First-principles data

According to MACE-MPA-0 (machine-learned potential), Mn$_2$BiSbSe$_4$I$_2$ (space group No. 8) has a bulk modulus of 29 GPa.

At the PW91 level, Ni (space group No. 225) shows an electronic DOS in a window of about ±0.4 eV centered on the Fermi energy of 1.543 states/eV per atom, an electron spin polarization in an energy window around E$_F$ of -67.34 % and a highest spin magnetic moment among all atomic sites of 0.678 μ_B. When it is measured, the ordered moment is 0.6 μB (for Ni, reduced to saturation at 0 K).

According to DFT-PBEsol, a neutral Ge monovacancy in ordered Ge$_{0.2}$Si$_{0.8}$ (space group No. 5) (cell size N$_{atoms}$ = 30) has a calculated E$_{LUMO}$ − E$_{HOMO}$ of 0.000 eV.

At the DFT-r2SCAN level, 4H-SiC shows an a-axis length of 3.077 Å and a lattice parameter c of 10.07 Å. As measured, SiC (P63mc) has a = 3.09, c = 10.08 Å (4H, 300 K).

According to DFT-PBE, the (100) surface of bridgmanite (MgSiO3) (space group Pnma) (4.9 Å film) has an E$_{vac}$ − E$_{VBM}$ of 5.98 eV.

At the DFT-PBE level, a (11$\bar{2}$0)-oriented surface of LiPt (space group No. 187) (5.5 Å thick) shows an electron work function of 4.04 eV.

At the optB88-vdW level, As incorporated on the Se sublattice (site 2 of 3) in ordered WS$_{0.5}$Se$_{1.5}$ (space group No. 156) (substitution level 1/12) (remark: doubtful: it includes the strain energy of another functional's geometry) shows an energy of substitution of 1.39 eV.

At the DFT-PBEsol level, a (1 1 0)-oriented surface of PtCdPb (space group No. 216) (11.5 Å thick) shows an electronic DOS in a window of about ±0.2 eV centered on the Fermi energy of 0.511 states/eV per atom.

At the PBE+D3(BJ) level, a two-dimensional structure of bulk Janus 3R-MoSSe (4-layer-thick film) (remark: doubtful) shows an electron work function of 5.72 eV.

At the DFT-PBEsol level, a neutral Ti monovacancy (site 3 of 3) in TiSiC$_2$ (space group No. 156) (cell size N$_{atoms}$ = 36) (remark: doubtful: the moment doesn't fit the electron count, so bands are partly filled on this k-mesh) shows a calculated largest eigenvalue gap in the neighborhood of the Fermi level of 0.283 eV and a calculated E$_{LUMO}$ − E$_{HOMO}$ of 0.000 eV.

At the DFT (LDA) level, ordered Si$_{1.5}$Ge$_{0.5}$C (space group No. 25) shows an electronic DOS in a window of about ±0.4 eV centered on the Fermi energy of 0.134 states/eV per atom.

At the DFT (LDA) level, a (0001)-oriented surface of alpha-quartz GeO$_2$ (7.6 Å thick) (remark: doubtful: it includes the strain energy of another functional's geometry) shows a surface formation energy of 0.87 J m-2.